First-principles data

We ran BLYP on IrRu(11-20) surface [P-6m2, No. 187] (5.4 Å slab) and found that its vacuum work function is 4.45 eV.

When the (110) surface of CaB6 [Pm-3m] (8.8 Å film) is calculated with LDA (remark: doubtful: it includes the strain energy of another functional's geometry), the surface energy per unit area is 3.23 J/m2.

In the lab, AlN (P63mc) shows a volume of 10.43 Å³/atom (diffraction). When AlN is calculated with MACE-MPA-0 (machine-learned potential), the V/N is 10.7 Å³/atom.

We ran GGA-PBEsol on Cl2Li5N(11-20) surface [R-3m, No. 166] (9.0 Å slab) and found that its surface energy per unit area is 0.53 J/m2.

We ran SevenNet-l3i5+D3(BJ) (machine-learned potential) on Bi3SbSeTe5 [Cm] and found that its V/N is 32.3 Å³/atom.

We ran GGA-PBE on I substituting for Se (next to 2 Ti and 1 Zr) in a sheet of ZrTiSe2Te2 (12.5% I) and found that its vacuum work function is 4.83 eV.

We ran GGA-PBEsol on a neutral Sn monovacancy (V_Sn) (next to 4 Au and 2 Cu) in Au5CuSn6 [C2/m, No. 12] (36-site supercell) and found that its electronic DOS in a window of about ±0.4 eV centered on the Fermi energy is 0.389 states/eV per atom.

We ran PET-OMat-S (machine-learned potential) on Al2GaPtRu2(100) surface [Cmmm, No. 65] (10.6 Å slab) and found that its surface energy per unit area is 1.83 J/m2.

We ran GGA-PBE on BP(11-20) surface [R-3m, No. 166] (6.4 Å slab) and found that its surface energy per unit area is 1.89 J/m2.

Measurements on bulk AsGa (cubic, F-43m) find a band gap of 1.42 eV (direct). We ran PBE0@PBE on AsGa(110) surface (4.1 Å slab) and found that its calculated direct band gap is 3.099 eV.

When BaHf2O6Sr [Imm2, No. 44] is calculated with PW91, the V/N is 14.5 Å³/atom.

When a neutral C monovacancy (V_C) (site 1 of 2) in CSn [P6_3mc, No. 186] (32-atom cell, Sn-rich growth conditions) is calculated with r²SCAN (remark: doubtful: it includes the strain energy of another functional's geometry), the ΔEf is 2.27 eV.